{"compound": "Ba4SO3", "space_group": "Pm-3m", "method": "DFT (LDA)", "volume [Å³/atom]": 23.5}
{"compound": "cubic Mg2Ge", "system": "at p = 4.5 GPa", "method": "DFT (LDA)", "volume [Å³/atom]": 19.8}
{"compound": "InPd", "space_group": "Pm-3m", "method": "DFT (PBE)", "volume [Å³/atom]": 18.1}
{"compound": "Pt", "space_group": "Fm-3m", "method": "DFT (PBEsol)", "volume [Å³/atom]": 15.0, "measured": "volume 15.08 Å³/atom (diffraction)"}
{"compound": "ordered Si0.5Ge0.5", "space_group": "Pmma", "system": "(001) in-plane biaxial strain of -1.5%", "method": "DFT (r2SCAN)", "volume [Å³/atom]": 20.9}
{"compound": "CsCl-type ZnSc", "method": "DFT (LDA)", "volume [Å³/atom]": 17.2, "measured": "volume 18.80 Å³/atom (diffraction)"}
{"compound": "2H-SnS2", "space_group": "P-3m1", "system": "(0001) in-plane biaxial strain of -1%", "method": "PBE+D3(BJ)", "volume [Å³/atom]": 22.2}
{"compound": "hexagonal close-packed Ti", "method": "DFT (PBE)", "volume [Å³/atom]": 17.4, "measured": "volume 17.66 Å³/atom (diffraction)"}
{"compound": "AlCuIr2", "space_group": "P3m1", "method": "DFT (PBE)", "volume [Å³/atom]": 13.9}
{"compound": "α-MoB2", "system": "at p = 16 GPa", "method": "DFT (r2SCAN)", "volume [Å³/atom]": 8.3, "measured": "MoB2 (P6/mmm) at ambient pressure: volume 8.36 Å³/atom (diffraction)"}
{"compound": "Al2GaAsSb2", "space_group": "I-4m2", "method": "DFT (PBEsol)", "volume [Å³/atom]": 26.8}
{"compound": "cubic ScN", "system": "under uniaxial strain of +0.8% in the [110] direction", "method": "PET-MAD-S 1.6 (machine-learned potential)", "volume [Å³/atom]": 11.3, "measured": "unstrained ScN (Fm-3m): volume 11.39 Å³/atom (diffraction)"}
{"compound": "ordered Mg0.5Zn0.5O", "space_group": "P3m1", "system": "under uniaxial strain of +4.5% in the [0001] direction", "method": "rigid-ion Morse (force field)", "volume [Å³/atom]": 12.0}
{"compound": "InSb-I", "method": "DFT (LDA)", "volume [Å³/atom]": 33.5, "measured": "volume 33.98 Å³/atom (diffraction)"}
{"compound": "Al2Ti", "space_group": "P-3m1", "method": "RPBE", "volume [Å³/atom]": 16.9, "measured": "Al2Ti (Cmmm): volume 16.09 Å³/atom (diffraction)"}
{"compound": "RuO2", "space_group": "P42/mnm", "system": "-0.5% uniaxial strain along [001]", "method": "GFN1-xTB (tight binding)", "volume [Å³/atom]": 10.5, "measured": "unstrained RuO2 (P42/mnm): volume 10.45 Å³/atom (diffraction)"}